First-principles data

formula, space group, system, lab value, method, remark, calculated widest gap near the Fermi level [eV], calculated gap between filled and empty levels [eV]
BN, P-6m2, "C substituting for N (site 1 of 2), 12.5% C", undoped BN (P-6m2): optical gap 6.04 eV (deep-UV cryogenic micro-photoluminescence of the exciton), DFT-LDA, "doubtful: the moment doesn't fit the electron count, so bands are partly filled on this k-mesh", 3.117, 0.000